| compound | space group | case | theory | result | experiment |
|---|---|---|---|---|---|
| tetragonal SrCuIn3 | I4mm, No. 107 | on the lattice of LaCuIn3 | DFT (r2SCAN) | electron-phonon resistivity at 300 K 10.7 μΩ·cm | - |
| cubic VCr | Pm-3m, No. 221 | - | DFT (r2SCAN) | mass per unit volume 7.047 g/cc; mean distance to the closest neighbouring atom 2.507 Å; cell length a 2.895 Å; avg. NN distance at the Cr site (8 neighbors) 2.507 Å | - |
| orthorhombic Ba2CuO3 | Immm, No. 71 | +0.75% biaxial strain in the (001) plane | OFR2 | density of states N(E) averaged over approximately EF ± 0.2 eV 0.117 states/eV per atom | - |
| cubic ZrAuGa | F-43m, No. 216 | - | WC | average electron effective mass 0.34 m_e | - |
| cubic MgRhZnGa | F-43m, No. 216 | - | HSE12s | calculated band gap 0.00 eV | - |
| trigonal Ba3S2Te | P-3m1, No. 164 | - | DFT (PBEsol) | Debye temperature ΘD from the average sound velocity 221.3 K | - |
| cubic ordered Mg0.25Zn0.75O | P-43m, No. 215 | at 6 GPa | TASK | calculated lowest direct bandgap 2.865 eV | Mg0.25Zn0.75O (alloy, wurtzite, P63mc): band gap = 3.8 eV (film, 300 K, optical absorption) |
| orthorhombic ordered Hf0.5Zr0.5O2 | Pmn2_1, No. 31 | - | DFT (PBEsol) | Debye temperature ΘD from the average sound velocity 521.0 K | - |